Ag2Ge3 in P6_3/mmc was studied in HSEsol (remark: doubtful: it relaxed to a cell whose proportions differ from the given one's by over 8%), where its volume equals 20 Å³ per atom. As measured, MnNi3 (Pm-3m) has a volume of 11.60 Å³/atom (diffraction). Within PBEsol, MnNi3 in Pmmn is found to have a volume of 11 Å³ per atom. Within PBEsol, MgPb5Se2Te4 in P3m1 is found to have a volume of 37 Å³ per atom. G-phase MnAl12 (at 20 GPa) was studied in r2SCAN, where its volume equals 14 Å³ per atom. Within r2SCAN+SOC, Pd6AuCu in P4/mmm is found to have a volume of 15 Å³ per atom. Fe6CoPd2Ni3 in P4mm was studied in PET-OMat-S (machine-learned potential), where its volume equals 12 Å³ per atom. Within MACE-MPA-0 (machine-learned potential), Fe3CoPtNi7 in Pmmm (-1% biaxial strain in the (001) plane) is found to have a volume of 12 Å³ per atom. Nb2AuC in P6_3/mmc (+3% biaxial strain in the (11-20) plane) was studied in MACE-MPA-0 (machine-learned potential), where its volume equals 16 Å³ per atom. ZnMoN2 in P-3m1 was studied in SevenNet-0 (machine-learned potential), where its volume equals 11 Å³ per atom. GaSnBi in I4mm (-0.5% biaxial strain in the (100) plane) was studied in HSE06, where its volume equals 25 Å³ per atom. Within LDA, D022 ZrAl3 is found to have a volume of 17 Å³ per atom. SiCl4 in I-43m (at 0.5 GPa) was studied in rVV10, where its volume equals 30 Å³ per atom.